NbFe6Ge6 [P6/mmm]
functional: PBE
net moment: 0.9 μB per atom

Al$_{5}$CoPt$_{3}$Ru [Amm2]
functional: PBEsol
net moment: 0.0 μB per atom

KSe$_{2}$Ti [R3m]
functional: PBE
net moment: 0.2 μB per atom

Fe3Sn [P63/mmc]
functional: r2SCAN
net moment: 1.9 μB per atom
measured: net moment = 1.7 μB/atom (at 2 K, by SQUID magnetometry, on a single crystal)

CrFe$_{4}$(100) surface [C2/m], thickness t = 5.7 Å
functional: PBE
remark: doubtful
net moment: 1.8 μB per atom

Fe$_{2}$MoTi(110) surface [P4/mmm], thickness t = 8.3 Å
functional: LDA
net moment: 0.1 μB per atom

Co$_{4}$Fe$_{5}$Ni(110) surface [P4/mmm], thickness t = 5.9 Å
functional: PBEsol
net moment: 2.2 μB per atom

AlMnNi$_{2}$ [Fm-3m]
functional: PBEsol
net moment: 1.0 μB per atom

Al$_{2}$CoCuRu$_{2}$(100) surface [Cmmm], thickness t = 4.1 Å
functional: PBE
net moment: 0.5 μB per atom

HfO$_{6}$RuSr$_{2}$ [I4/m]
functional: r2SCAN
net moment: 0.2 μB per atom

INdO [P4/nmm], nanosheet, 1 monolayer
functional: PBE+D3
net moment: 1.0 μB per atom

CuFeSe2 [P3m1], (11-20) surface, 3.9 Å film
functional: PBE
remark: doubtful
net moment: 0.8 μB per atom

L10 FeNi [P4/mmm], (110) surface, 8.7 Å film
functional: r2SCAN
net moment: 1.8 μB per atom

Co, film with its surfaces parallel to the (10-10) planes, thickness ≈ 11 Å, Rh substituted for the outermost Co
functional: LDA (VWN)
net moment: 1.5 μB per atom

Co$_{2}$FePt [Pmmm]
functional: PBEsol
net moment: 1.6 μB per atom

Ca$_{2}$Mn$_{2}$O$_{8}$Ti [C2/m]
functional: r2SCAN
net moment: 0.5 μB per atom

BrClH$_{4}$MnO$_{2}$ [Cm]
functional: PBEsol
remark: not the ground state
net moment: 0.6 μB per atom

D022 VPt3 [I4/mmm], (100) surface, 3.8 Å film
functional: PBEsol
net moment: 0.2 μB per atom

O$_{6}$RuSr$_{2}$Zr [P4/mmm]
functional: PBEsol
remark: doubtful
net moment: 0.1 μB per atom

CoCu$_{2}$(001) surface [I4/mmm], thickness t = 11.2 Å
functional: PBE
net moment: 0.6 μB per atom

bcc Fe(111) surface [Im-3m], thickness t = 9.8 Å
functional: PW91
net moment: 2.6 μB per atom

CdCl2-type CoCl2 [R-3m], sheet, 3 layers
functional: LDA (VWN)+U
net moment: 1.0 μB per atom

CeTe(110) surface [Pm-3m], thickness t = 10.6 Å
functional: r²SCAN+D3(BJ)
net moment: 0.9 μB per atom

Ag$_{2}$CoSn(110) surface [F-43m], thickness t = 9.0 Å
functional: PBEsol
net moment: 0.3 μB per atom